Q: What does DFT-r2SCAN give for a neutral In vacancy (4-fold site) in In2Ga4N5As [P3] (36-atom simulation cell)?
A: The total spin moment per cell is 3 μB and the largest local spin magnetic moment μ_spin is 0.606 μB.

Experiment gives GeS0.25Se0.75 (alloy, Pnma) a band gap of 1.27 eV (nanostructure, diffuse reflectance).
Task: estimate the DD-RSH-CAM result for ordered GeS0.25Se0.75 [Pc].
Answer: calculated max. energy gap near EF 1.403 eV and calculated energy of the lowest unoccupied state relative to the highest occupied state 1.403 eV

Task: estimate the DFT-HSE06 result for a (100)-oriented slab of Ti2MoAl3 (approximately 8 Å thick, indexed in the unit cell of the ordered structure).
Answer: E_vac − EF 4.2 eV

Task: estimate the DFT-PBEsol result for a neutral interstitial H atom in Ag2SnGeTe4 [Fmm2] (pure-element reservoirs, 32-atom supercell).
Answer: formation energy 0.5 eV

Q: What does RS-DDH give for I replacing S (site 2 of 3) in NaScP2S6 [Fdd2] (substitution level 1/24)?
A: The calculated energy of the lowest unoccupied state relative to the highest occupied state is 1.980 eV, the total spin moment per cell is 1 μB and the largest local spin magnetic moment μ_spin is 0.227 μB.

Q: What does rVV10 give for La replacing Ta in 2H-TaS2 [P63/mmc] (substitution level 1/8)?
A: The substitutional energy is 0.8 eV.

Task: estimate the DFT-r2SCAN result for Sn replacing Ta in TaW2Mo3 [P4/mmm] (substitution level 1/4).
Answer: substitutional energy 1.3 eV

Task: estimate the DFT-HSE06 result for Ge replacing C (site 5 of 6) in HfTa2Nb3C6 [P3m1] (substitution level 1/24) (remark: doubtful: it includes the strain energy of another functional's geometry).
Answer: substitutional energy 3.7 eV